Computed values

Formula; Symmetry; System; Theory; Remark; Volume per atom [A^3/atom]; expt.
delafossite PdCoO2; -; uniaxially strained by -1% along [0001]; PBEsol+U; -; 10.1; -
Pt3NiS8; R-3m; +0.8% (10-10) biaxial strain; rev-vdW-DF2; -; 19.5; -
SiGeO4; I-4; -; SevenNet-l3i5 (machine-learned potential); -; 16.0; -
MgTaRuIr; F-43m; -; rSCAN; -; 15.2; -
MgTa2O6; C2/m; -; DFT (r2SCAN); -; 12.4; MgTa2O6 (P42/mnm): volume 11.38 Å³/atom (diffraction)
ZnScPdNi; F-43m; -; DFT (PBEsol); -; 14.4; -
rock-salt GaTe; -; uniaxially strained by +0.75% along [001]; MACE-MPA-0 (machine-learned potential); -; 26.1; unstrained GaTe (C2/m): volume 29.94 Å³/atom (diffraction)
C6H14N2; P21/c; +2.25% (001) biaxial strain; rVV10; -; 7.6; unstrained C6H14N2 (P21/c): volume 8.18 Å³/atom (220 K, diffraction)
MgLa2CoC; P4/mmm; under an applied pressure of 6 GPa; MACE-MPA-0 (machine-learned potential); -; 20.2; -
ZrVCu2Ga4; P4mm; -; hybrid DFT (HSE06); -; 15.3; -
Nb3P4; Immm; -; PET-MAD-S 1.6 (machine-learned potential); doubtful: it relaxed to a cell whose proportions differ from the given one's by over 8%; 15.2; -
ScInAl2N4; C2/m; -; DFT (PBEsol); -; 10.1; -
TaTiSi4; P2/c; +0.75% (100) biaxial strain; hybrid DFT (HSE06); -; 14.3; -
PdAu; R-3m; +3% (11-20) biaxial strain; DFT (PBEsol); -; 16.2; -
AgAlSTe; I212121; -; PET-OMat-S (machine-learned potential); -; 26.3; -
Ge6SiC; P3m1; -; GFN1-xTB (tight binding); -; 21.2; -
Sn3Ge4Si3; Imm2; +0.75% (001) biaxial strain; hybrid DFT (HSE06); -; 25.6; -
monoclinic Cu2SiS3; Cc; at 10 GPa; hybrid DFT (HSE06); -; 16.1; -
Be5Fe; F-43m; uniaxially strained by -1.5% along [001]; DFT (PBEsol); -; 8.0; -
LaNi2SiN; Cmcm; -; DFT (r2SCAN); -; 14.1; -
Zr3Ti3N; P1; under an applied pressure of 1.5 GPa; DFT (PBEsol); -; 17.2; -
CdZrCu4; F-43m; -; PET-OMAD-S (machine-learned potential); -; 14.0; -
Al; R-3m; under an applied pressure of 5 GPa; SevenNet-0 (machine-learned potential); -; 15.6; Al (Fm-3m) at ambient pressure: volume 16.41 Å³/atom (diffraction)
ScRhSnAl4; P4/mmm; +0.5% (100) biaxial strain; SOGGA; -; 17.7; -
LaZnAlGaSn; P4mm; -; PET-OMAD-S (machine-learned potential); -; 21.5; -
C4H5N3Se; P-1; -; HSE06+D3(BJ); -; 11.1; -
Fr2AgCl6; Fm-3m; at 4.5 GPa; DFT (r2SCAN); -; 25.9; -
Cd3HgSSe3; P3m1; -; DFT (PBEsol); -; 27.6; -
HfW3N4; C2/m; -; DFT (r2SCAN); -; 10.5; -
Cs2TlCl5; I4mm; -; r2SCAN0; -; 36.7; Cs2TlCl5 (Pnma): volume 32.49 Å³/atom (diffraction)
Ag2HgPbS2Te2; C2; -; DFT (r2SCAN); -; 29.7; -
NbS3-I; -; -; r2SCAN+D3(BJ); -; 19.0; -